Ge2CO2 [I-4m2], -3% biaxial strain in the (001) plane, other dimensions held | PBE+D3(BJ) (remark: without LO-TO splitting) | maximum zone-center phonon frequency (no LO-TO splitting) 823 cm⁻¹
B<sub>2</sub>NP [P-4m2, #115] | PBE | frequency of the lowest Γ-point optical mode (negative values denote imaginary frequencies) 412.4 cm⁻¹
CrRh2O4 [Fd-3m] | MACE-MPA-0 (machine-learned potential) | cell volume per atom 11.8 Å³/atom
BaSrZr<sub>2</sub>O<sub>6</sub> [P4/mmm, #123], shear strain of +4.5% between the [100] and [001] directions | PBE | electron effective mass m* 0.47 mₑ
BaPbZr<sub>2</sub>O<sub>6</sub> [Amm2, #38] | SCAN | directionally averaged hole effective mass (harmonic mean) 1.442 mₑ
lonsdaleite Ge, biaxially strained by +3.6% in the (0001) plane, cell otherwise fixed | PBEsol (remark: doubtful) | frequency of the lowest Γ-point optical mode (negative values denote imaginary frequencies) 52.13 cm⁻¹
TiSSe, sheet, on the lattice of SnSSe | rSCAN | calculated bandgap energy 0.55 eV
PtSSe, ultrathin sheet | HSE03 | calculated minimum direct band gap 2.262 eV
SnTe<sub>5</sub>, ultrathin sheet | PBEsol | formation energy 0.13 eV atom⁻¹
Ti<sub>2</sub>S<sub>3</sub>Se, ultrathin sheet | HSE06 | E<sub>vac</sub> − E<sub>CBM</sub> 5.57 eV
ZrGeO<sub>4</sub> [Cmmm, #65], uniaxial strain ε = +3% along [100] | PBE | calculated bandgap energy 1.38 eV
Cu<sub>3</sub>SSe<sub>2</sub> [P3m1, #156] | AM05 (remark: doubtful: it includes the strain energy of another functional's geometry) | formation energy -0.10 eV atom⁻¹
β-quartz GeO2 [P6222] | r2SCAN+D3(BJ) (remark: doubtful: it includes the strain energy of another functional's geometry) | formation energy -1.65 eV atom⁻¹ [experiment: GeO2 (P3121): formation enthalpy = -550 kJ/mol (298 K, thermochemical tables)]
InGaSe<sub>2</sub>, ultrathin sheet, in-plane uniaxial ε = +1.6%, ⊥ shortest lattice translation, other dimensions kept constant | HSE06+D3(BJ) (remark: doubtful: the step to a band edge, which was taken from another method's bands, may not hold here) | calculated bandgap energy 2.06 eV
RuPdNiSi6 [P3m1] | LDA | calculated bandgap energy 0.00 eV
K<sub>2</sub>VBiO<sub>6</sub> [P4/mmm, #123], at 4 gigapascals | PBEsol | unit-cell parameter a 3.988 Å | c lattice constant 7.903 Å | crystal density 5.736 g cm⁻³ | average nearest-neighbor distance ⟨d<sub>NN</sub>⟩ 2.081 Å | average nearest-neighbor distance at the 6-coordinate V site 1.931 Å
AgGaSeTe [P4mm, #99] | optB86b-vdW | mean Fermi velocity ⟨v<sub>F</sub>⟩ 5.531 10⁵ m/s
mullite-type Bi<sub>2</sub>Al<sub>4</sub>O<sub>9</sub>, (001) biaxial strain, ε = +2% | PBEsol | ΔE vs. the undeformed cell 6.345 meV atom⁻¹ | average in-plane stress (σ<sub>xx</sub> + σ<sub>yy</sub>)/2 (tensile > 0) 4.481 GPa
TiCo2Al [P4/mmm], -2.4% uniaxial strain along [001] | PBEsol | calculated bandgap energy 0.00 eV
AlBNP [P-6m2, #187], shear strain of +1.5% between the [1-100] and [11-20] directions | PBE+D3(BJ) | calculated minimum direct band gap 0.911 eV
Y<sub>2</sub>Bi<sub>2</sub>Se<sub>3</sub>Te<sub>3</sub> [Cm, #8], (100) biaxial strain, ε = -4.5% | PBE+D3(BJ) | directionally averaged hole effective mass (harmonic mean) 0.308 mₑ | ΔE vs. the undeformed cell 32.62 meV atom⁻¹ | average in-plane stress (σ<sub>xx</sub> + σ<sub>yy</sub>)/2 (tensile > 0) -4.009 GPa
Pb<sub>2</sub>Sc<sub>2</sub>Se<sub>5</sub> [P3m1, #156], 29% unlike-species pairs, P3m1 ordering | rev-vdW-DF2 | formation energy -1.08 eV atom⁻¹
Co<sub>2</sub>PBr [P-6m2, #187], (0001) biaxial strain, ε = -1% | r²SCAN (remark: doubtful) | D(E) averaged from about 0.2 eV below to about 0.2 eV above E<sub>F</sub> 0.321 states/eV per atom
MgScAlO4 [R3m], at 8 GPa | PBEsol0 | calculated bandgap energy 6.99 eV